Calculated properties

r2SCAN gives BeMg3S2Te2 (#160) (remark: without LO-TO splitting) a highest zone-center phonon frequency of 568 cm-1.
MACE-MPA-0 (machine-learned potential) predicts that Ni7Hg (#225) has a shear modulus (Hill average) of 79.64 GPa, a Young's modulus (Hill average) of 207.8 GPa, an elastic constant C11 of 241.7 GPa, an elastic constant C12 of 144.9 GPa, an elastic constant C44 of 111.2 GPa and a Poisson's ratio (Hill average) of 0.304.
WC predicts that Ag2GeS3 (P1) has a calculated band gap of 0.00 eV. Experiment gives Ag2GeS3 (Cmc21) a band gap of 1.98 eV (optical absorption edge).
HSE12s+SOC gives Mo2Re2S7Se (P3m1) (at 0.5 GPa) a density of states within about 0.4 eV of the Fermi level of 0.307 states/eV per atom.
PBEsol gives ScZrP2 (#166) a volume of 18.0 Å³/atom.
LAK predicts that CaSnF6 (Fm-3m) (remark: doubtful: it includes the strain energy of another functional's geometry) has a formation energy of -3.41 eV/atom.
r2SCAN predicts that PtCuGaCd (F-43m) has a density of states within about 0.2 eV of the Fermi level of 0.281 states/eV per atom and a mean Fermi velocity of 11.64 10⁵ m/s.
PET-OMat-S (machine-learned potential) gives WCu5 (#38) (-1.5% biaxial strain in the (100) plane) a volume of 12.5 Å³/atom.
HSE06+D3 predicts that CI3F3Si (#12) (at 1.5 GPa) has a lattice constant a of 12.26 Å, a lattice constant b of 10.13 Å, a lattice constant c of 6.726 Å, a density of 3.852 g/cm³, a mean distance to the nearest neighbour of 1.817 Å and a shortest distance from I to its first shell of neighbours of 2.392 Å.
TPSSh gives S (#15) (+1.5% biaxial strain in the (100) plane, other dimensions held) a calculated smallest direct gap of 3.149 eV.
r2SCAN predicts that Ni3InSnS2 (R-3m) (+1.5% biaxial strain in the (0001) plane) has a lattice constant a of 5.478 Å, a lattice constant c of 13.21 Å, a density of 6.875 g/cm³, a mean distance to the nearest neighbour of 2.325 Å, a shortest distance from In to its first shell of neighbours of 2.710 Å and a longest distance from In to its first shell of neighbours of 2.710 Å.
TASK predicts that ReCl6 (#162) (-1% biaxial strain in the (0001) plane) has a calculated band gap of 0.00 eV.